Computed values

Compound & Space group & System & Theory & Volume [Å³/atom] & experiment \\
\hline
PtSnTaS$_6$ & #156 & -2% strain applied along the [1$\bar{1}$00] axis & rev-vdW-DF2 & 20 & - \\
cubic tungsten(VI) oxide & - & -2% strain applied along the [001] axis & rev-vdW-DF2 & 13 & unstrained WO3 (P21/c): volume = 13.22 Å³/atom (diffraction) \\
Fe3NiN & Pm-3m & at 4.5 GPa & MACE-MPA-0 (machine-learned potential) & 10 & - \\
CsCl-type HgLi & - & -0.75% strain applied along the [110] axis & PBE & 17 & unstrained HgLi (Pm-3m): volume = 17.76 Å³/atom (diffraction) \\